BEEF-vdW predicts that MnRh5 (Cmmm) has a net spin moment of 0.3 μ_B/atom.
HSEsol predicts that an isolated sheet of CaMgSbI (bilayer, 0° twist, I atop Ca) has an ionization potential (IP) of 5.6 eV.
r2SCAN predicts that Ta2Si3 (C2/m) has a heat of formation of -0.3 eV per atom.
PBEsol gives WC-type molybdenum mononitride (P-6m2, No. 187) a cell volume per atom of 10 Å³/atom. Experiment gives MoN (P63mc) a volume of 10.01 Å³/atom (diffraction).
LDA predicts that MoO3 (P63) has a cell volume per atom of 12 Å³/atom. In experiments on MoO3 (Pnma), the volume is 12.69 Å³/atom (diffraction).
r2SCAN predicts that La2NiPtGe4 (Amm2) (1 + 1 superlattice) has a crystal density of 8.424 g cm⁻³, a mean NN distance of 2.624 Å, a lattice constant a of 4.332 Å, a b lattice parameter of 4.370 Å, a c of 17.12 Å and an average distance between Ni and its 5 nearest neighbours of 2.413 Å.
HSE06 gives BaSrMg2Co2Ga4 (P4/mmm, No. 123) (superlattice period 1 + 1) a computed band gap of 0.0 eV.
BEEF-vdW gives U2SbAsSe2 (P21/m, No. 11) (superlattice period 2 + 2) a density of electronic states g(E) within roughly 0.4 eV on either side of the Fermi level of 1.491 states/eV per atom, a spin polarization ratio near the Fermi energy of 82.28 % and a maximum local spin moment of 2.476 μ_B.
MACE-MPA-0 (machine-learned potential) gives AgCu2 (Cmcm) a B0 of 110 GPa.
SevenNet-0 (machine-learned potential) predicts that manganese nickel nitride (MnNiN) (P21212, No. 18) (superlattice period 2 + 2) has a cell volume per atom of 10 Å³/atom.
PBEsol gives YNi2SiGe (P4/nmm, No. 129) (superlattice period 1 + 1) a B0 of 145 GPa.
PBEsol predicts that MgZnC2N4 (R-3m) (2 + 2 superlattice) has an average electron effective mass of 1.13 m₀.
LDA gives the Ag-Au-In compound Ag2AuIn (P3m1, No. 156) a density of electronic states g(E) within roughly 0.4 eV on either side of the Fermi level of 0.229 states/eV per atom, a G_Hill of 29.55 GPa, a Hill Young's modulus EH of 82.00 GPa, an elastic modulus C11 of 156.7 GPa, an elastic modulus C12 of 110.1 GPa and an elastic modulus C13 of 94.62 GPa.
revTPSS gives Sr2InSi (Amm2) a heat of formation of -0.5 eV per atom.
HISS predicts that the Cu-Al compound Cu2Al3 (P-3m1, No. 164) has a density of electronic states g(E) within roughly 0.4 eV on either side of the Fermi level of 0.196 states/eV per atom.
HSE06 gives cubic perovskite CaNbO3 (Pm-3m) a density of electronic states g(E) within roughly 0.4 eV on either side of the Fermi level of 0.207 states/eV per atom.
r2SCAN gives manganese iron cobalt germanide (Mn4FeCoGe2) (P-4m2, No. 115) (superlattice period 1 + 1) (remark: doubtful: the run may have ended in a false, metastable or unconverged electronic or spin state) a cell volume per atom of 13 Å³/atom.
r2SCAN+rVV10 gives Ta2SnMoS6Se2 (Pm, No. 6) (superlattice period 2 + 2) a crystal density of 6.091 g cm⁻³, a mean NN distance of 2.482 Å, a lattice constant a of 5.936 Å, a b lattice parameter of 3.405 Å, a c of 25.00 Å and a β angle of the conventional unit cell of 90.19 °.
PBEsol gives the Mg-Ta-Au compound MgTaAu2 (P4/mmm, No. 123) a B0 of 139 GPa.
PBEsol predicts that Zr2SnPt (Amm2) (1 + 1 superlattice) has a shear sound speed (polycrystalline) of 2.119 km/s and a Debye temperature from elastic constants of 258.9 K.
r2SCAN predicts that the Cr-Ru-Zn-Ga compound CrRu2ZnGa (P4/mmm, No. 123) (superlattice period 1 + 1) has a crystal density of 9.646 g cm⁻³, a mean NN distance of 2.581 Å, a lattice constant a of 3.007 Å, a c of 14.82 Å, an average distance between Zn and its 12 nearest neighbours of 2.730 Å and an average distance between Ga and its 12 nearest neighbours of 2.732 Å.
WC gives the Fe-Pt-Au-Cu compound FePtAuCu (I-4m2, No. 119) a net spin moment of 0.9 μ_B/atom.
r2SCAN predicts that the Hf-Ir-Ni compound Hf2Ir3Ni3 (Pmmm, No. 47) has a heat of formation of -0.7 eV per atom.
PBEsol gives Ru2P2SeS (P-1, No. 2) (superlattice period 4 + 4) a reciprocal of the direction-averaged inverse hole effective mass of 0.595 m₀.